Task: estimate the r2SCAN+rVV10 result for LiCuAs3P (space group P21, monoclinic).
Answer: E_f -0.2 eV atom⁻¹

Task: estimate the r2SCAN meta-GGA result for orthorhombic TiNiSi.
Answer: E_f -0.9 eV atom⁻¹

Task: estimate the r2SCAN meta-GGA result for Ni5PdSb2 (space group I-4m2).
Answer: E_f -0.1 eV atom⁻¹

Task: estimate the r2SCAN+rVV10 result for TlHoTe2 (space group R-3m).
Answer: E_f -1.2 eV atom⁻¹

Task: estimate the r2SCAN+rVV10 result for Mo2AsTe4 (space group P-3m1, trigonal).
Answer: E_f -0.3 eV atom⁻¹

Q: What does r2SCAN+rVV10 give for Bi2Hg4TaO4F4 (space group P-1)?
A: The E_f is -1.8 eV atom⁻¹.

Q: What does r2SCAN meta-GGA give for AgGa2AsS2 (space group P63mc, hexagonal)?
A: The E_f is -0.6 eV atom⁻¹.

Q: What does r2SCAN+rVV10 give for Sr2RuC18H18Cl6 (space group P-3, trigonal)?
A: The E_f is -0.5 eV atom⁻¹.

Task: estimate the r2SCAN meta-GGA result for Zr2CoNiGeSb (space group R3m).
Answer: E_f -0.8 eV atom⁻¹

Task: estimate the r2SCAN+D4 result for SbTeI (space group C2/m, monoclinic).
Answer: E_f -0.3 eV atom⁻¹
When SbTeI (C2/m) is measured, the formation enthalpy is -55.9 kJ/mol (at 298 K, by electromotive force measurements).

Task: estimate the r2SCAN meta-GGA result for K2CuVSe2S2 (space group Fdd2, orthorhombic).
Answer: E_f -1.1 eV atom⁻¹

Task: estimate the HSE06 hybrid DFT result for PbGa2O5 (space group Cmcm).
Answer: E_f -1.4 eV atom⁻¹

Task: estimate the r2SCAN meta-GGA result for GaAl4N5 (space group Imm2).
Answer: E_f -1.4 eV atom⁻¹

Q: What does r2SCAN+U give for iseite (Mn2Mo3O8)?
A: The E_f is -2.0 eV atom⁻¹.

Task: estimate the r2SCANh result for Zn4ZrTi3N8 (space group Cm, monoclinic).
Answer: E_f -1.1 eV atom⁻¹

Task: estimate the HSEsol result for wurtz-stannite Ag2CdGeS4.
Answer: E_f -0.4 eV atom⁻¹

Task: estimate the HSE06 hybrid DFT result for ZnBeTe2 (space group Pna21, orthorhombic).
Answer: E_f -0.5 eV atom⁻¹

Task: estimate the DFT (PBEsol) result for HfNb6Mo5 (space group P4/mmm).
Answer: E_f -0.1 eV atom⁻¹

Q: What does r2SCAN meta-GGA give for AcGaO3 (space group R-3c, rhombohedral)?
A: The E_f is -3.0 eV atom⁻¹.

Task: estimate the r2SCAN+U result for SrPbMnUO6 (space group Pc, monoclinic).
Answer: E_f -2.8 eV atom⁻¹

Q: What does HSE06 hybrid DFT give for MgZnGeO4 (space group Imma)?
A: The E_f is -2.0 eV atom⁻¹.

Q: What does r2SCAN meta-GGA give for Co6Ni9Ga (space group P-6m2, hexagonal)?
A: The E_f is 0.0 eV atom⁻¹.

Q: What does r2SCAN+U give for BaNiO2 (space group P6/mmm, hexagonal)?
A: The E_f is -1.9 eV atom⁻¹.

Q: What does r2SCAN meta-GGA give for V2W3Si3C (space group P63/mcm, hexagonal)?
A: The E_f is -0.3 eV atom⁻¹.